Calculated properties

Ga3AlN3P [R3m], -1.5% biaxial strain in the (0001) plane
functional: B3PW91
calculated Eg^dir: 1.243 eV

ordered Sr0.5Ca0.5Y2O4 [F-43m], (001) biaxial strain, ε = -2.4%
functional: HSE06
calculated Eg^dir: 5.790 eV

Ga4Al4Se7S [P3m1]
functional: rVV10
calculated Eg^dir: 0.614 eV

AgH [P6_3mc]
functional: HSE06
calculated Eg^dir: 2.855 eV

ordered Mg0.5Zn0.5O [P3m1]
functional: HSE06@PBE
calculated Eg^dir: 3.599 eV
experimental value: Mg0.5Zn0.5O (alloy, P63mc): band gap 4.5 eV (film)

LaFBr2 [R3m]
functional: HSE06+D3
calculated Eg^dir: 5.218 eV
mh* (harmonic average over directions): 1.019 m_e

Zn2SiO4 [I-42d], under uniaxial strain of -3% in the [001] direction
functional: LDA
calculated Eg^dir: 2.861 eV
experimental value: unstrained Zn2SiO4 (willemite, R-3): band gap 5.4 eV

HfV2WO10 [P4], 10 GPa
functional: HSE06
calculated Eg^dir: 2.534 eV
median energy of optical transitions: 7.834 eV